Simulation summary

Calculations on a neutral manganese vacancy (VMn) (6-fold site) in manganese aluminum boride Mn3Al2B2 (Cmmm) (35 atoms/cell) with r²SCAN (remark: doubtful) yield a mean density of states in a window of roughly ±0.4 eV centred on E_F of 0.399 states/eV per atom, a spin polarisation in the vicinity of the Fermi level of -9.09 %, a total spin moment per cell of 15.92 Bohr magnetons and a highest spin moment of any atom of 3.045 Bohr magnetons.

Experiment gives bulk SrZn2P2 (P-3m1) a band gap of 1.7 eV (powder, diffuse reflectance). With HSE06, we obtain for the (11-20) surface of SrZn2P2 (P-3m1) (4.0 Å film) a calculated electronic band gap of 2.19 eV.

Calculations on a neutral calcium vacancy (VCa) in a sheet of strontium calcium iodide Sr2CaI6 (45 atoms/cell) with HSE06 yield a calculated largest energy gap near the Fermi level of 3.346 eV, a calculated HOMO-LUMO energy gap ΔE_HL of 1.579 eV, a total spin moment per cell of 2 Bohr magnetons and a highest spin moment of any atom of 0.417 Bohr magnetons.

Calculations on a neutral magnesium-on-cadmium antisite (MgCd) (site 1 of 3) in magnesium cadmium telluride MgCd5Te6 (P-4m2) (24-atom cell, μ_i = μ_i(pure element)) with PBEsol yield a formation enthalpy of -0.88 eV.

With LDA, we obtain for a neutral Ni vacancy (10-fold site) in LaNi6Cu6 (C2/m) (26-atom cell) a mean density of states in a window of roughly ±0.4 eV centred on E_F of 0.813 states/eV per atom.

With r²SCAN, we obtain for intermetallic MgIn2 (C2/c) a shortest nearest-neighbor distance of 3.103 Å.

Calculations on HfZr3N4 (P4/mmm) with r²SCAN yield a mean density of states in a window of roughly ±0.4 eV centred on E_F of 0.324 states/eV per atom.

With BLYP, we obtain for Ru substituting for Al in chalcopyrite AgAlS2 (I-42d) (1 in 10) a total spin moment per cell of 0.999 Bohr magnetons and a highest spin moment of any atom of 0.582 Bohr magnetons.

With PET-OMat-S (machine-learned potential), we obtain for nickel replacing palladium (NiPd) (site 2 of 3) in barium palladium tin antimonide Ba2Pd4SnSb3 (C222) (1 of 12 replaced) an energy of substitution of 0.72 eV.

With LDA, we obtain for In3SeF7 (P3m1) a Voigt–Reuss–Hill shear modulus of 9.73 GPa, a polycrystalline Young's modulus (Hill) of 25.26 GPa, an elastic constant C11 of 74.50 GPa, an elastic constant C12 of 25.21 GPa and an elastic constant C13 of 4.81 GPa.

Calculations on silicon replacing antimony (SiSb) in potassium barium antimonide KBaSb (F-43m) (1 of 8 replaced) with PBEsol+D3(BJ) yield a total spin moment per cell of 1 Bohr magnetons and a highest spin moment of any atom of 0.595 Bohr magnetons.

With PBEsol, we obtain for a neutral tantalum vacancy (VTa) (site 3 of 3) in hafnium tantalum nitride HfTa3N6 (P21/m) (40 atoms/cell) a mean density of states in a window of roughly ±0.4 eV centred on E_F of 0.134 states/eV per atom.

With PBEsol, we obtain for a neutral vanadium vacancy (Vac_V) in intermetallic VRh7 (Fm-3m) (32 atoms/cell) a mean density of states in a window of roughly ±0.4 eV centred on E_F of 1.071 states/eV per atom.

With r2SCANh, we obtain for Cd2Ga8Sb8TeS (Pm) (remark: doubtful: it includes the strain energy of another functional's geometry) a ΔE_mix vs. R3m CdGa4Sb4S and R3m CdGa4Sb4Te of -0.448 meV per atom.

With r²SCAN, we obtain for HoOH (F-43m) an average volume per atom of 12.1 Å³/atom.

With PBEsol, we obtain for intermetallic HfCo2Al5 (100) (I4/mmm) (slab thickness = 7.9 Å) a WF of 4.53 eV.

Calculations on the (11-20) surface of Ti4C2SSe (P-6m2) (6.4 Å film) with r2SCAN+D3(BJ)-ATM yield a surface energy σ of 2.44 J/m2.

With LDA, we obtain for BiSb3Se8 (P1) (remark: doubtful: it includes the strain energy of another functional's geometry) a ΔE_mix vs. C2/m SbSe2 and C2/m BiSe2 of 0.626 meV per atom.

Calculations on cadmium replacing gallium (CdGa) (site 2 of 2) in InGa3As2Sb2 (C2) (1 of 12 replaced) with r²SCAN yield an energy of substitution of 0.79 eV.

With HSE06, we obtain for manganese replacing tungsten (MnW) in omega-tungsten diboride (1 of 16 replaced) a mean density of states in a window of roughly ±0.4 eV centred on E_F of 0.219 states/eV per atom.

Calculations on the (110) surface of CaYAuAg (F-43m) (5.0 Å film) with PBEsol yield a WF of 2.94 eV.

With r2SCAN+D3(BJ), we obtain for ruthenium replacing tantalum (RuTa) (site 4 of 4) in barium tantalum oxide BaTa6O16 (Amm2) (doped with 16.7% ruthenium) (remark: doubtful: the moment doesn't fit the electron count, so bands are partly filled on this k-mesh) a total spin moment per cell of 1.4 Bohr magnetons and a highest spin moment of any atom of 0.772 Bohr magnetons.

Calculations on intermetallic Au2Ag7Sn3 (Amm2) with PBEsol yield a unit-cell edge length a of 9.481 Å, a lattice parameter b of 3.025 Å and a lattice parameter c of 15.73 Å.

Calculations on Bi substituting for V in a sheet of TiV2Se6 (1 in 6) with PBEsol yield a WF of 5.24 eV.

With r2SCAN+D3(BJ)-ATM, we obtain for Te substituting for Br in PdSe6Br2 (P-1) (1 in 6) a calculated largest energy gap near the Fermi level of 0.502 eV and a calculated HOMO-LUMO energy gap ΔE_HL of 0.137 eV.

Calculations on intermetallic MnIr3 (111) (Pm-3m) (slab thickness = 8.7 Å) with r2SCAN+rVV10 yield a magnetization M of 0.76 μ_B/atom.

Calculations on intermetallic WCo5 (10-10) (P-62m) (slab thickness = 7.5 Å) with EAM (force field) yield a surface energy σ of 2.06 J/m2.

Calculations on niobium replacing titanium (NbTi) (site 2 of 2) in titanium trialuminide (I4/mmm) (doped with 12.5% niobium) with optPBE-vdW yield a mean density of states in a window of roughly ±0.4 eV centred on E_F of 0.372 states/eV per atom.

Experiment gives Sr2CdTeO6 (P21/c) a band gap of 3.8 eV (powder, diffuse reflectance). Calculations on Sr2CdTeO6 (C2/m) with HSE06 yield a calculated electronic band gap of 3.53 eV.

Calculations on intermetallic ScPt3Ga3 (R-3) with MACE-MPA-0 (machine-learned potential) yield an average volume per atom of 16.9 Å³/atom.

Calculations on intermetallic Pd8AuZn2 (Immm) with r²SCAN yield a mean density of states in a window of roughly ±0.4 eV centred on E_F of 0.882 states/eV per atom.

Calculations on Zn4SnGeSi2As8 (P1) with AM05 (remark: doubtful: it includes the strain energy of another functional's geometry) yield a ΔE_mix vs. P1 Zn2GeSiAs4 and P1 Zn2SnSiAs4 of 9.964 meV per atom.